At the GGA-PBEsol level, scheelite-type YVO4 (-3% biaxial strain in the (100) plane, other dimensions held) shows a theoretical VBM–CBM gap of 2.78 eV. Experimentally, unstrained YVO4 (I41/amd) has a band gap of 3.5 eV (host of activated phosphor).
According to AK13, GaAl2P2As (P3m1) has a theoretical VBM–CBM gap of 2.54 eV.
According to r²SCAN, BeAg2SiO4 (I-4) has a theoretical VBM–CBM gap of 1.48 eV.
According to DD-r²SCANH, zinc-blende MgSe (+2.25% biaxial strain in the (111) plane) has a theoretical VBM–CBM gap of 4.16 eV. Experimentally, unstrained MgSe (zinc blende, F-43m) has a band gap of 4.05 eV (300 K).
At the HISS level, WAlS4 (Cmmm) shows a theoretical VBM–CBM gap of 0.00 eV.
At the M08-HX level, Cd2HgS2Te (Cm) shows a theoretical VBM–CBM gap of 3.21 eV.
According to PBEsol+DMFT, AgMnInTe3 (P1) has a theoretical VBM–CBM gap of 0.69 eV.
At the GLLB-SC level, β-GaSe (P63/mmc) (-1.5% uniaxial strain along [1-100]) shows a theoretical VBM–CBM gap of 1.94 eV. As measured, unstrained GaSe (P63/mmc) has a band gap of 2.0 eV.
According to HSE, Zr4PdZn (Cmmm) has a theoretical VBM–CBM gap of 0.00 eV.
According to HSE, Pt5Cd (C2/m) (on the lattice of Pt5Zn) has a theoretical VBM–CBM gap of 0.00 eV.
At the HSE level, Mg2PtPd (P4/mmm) shows a theoretical VBM–CBM gap of 0.00 eV.
According to WC, ordered YTe0.5Se0.5 (P4mm) has a theoretical VBM–CBM gap of 0.00 eV.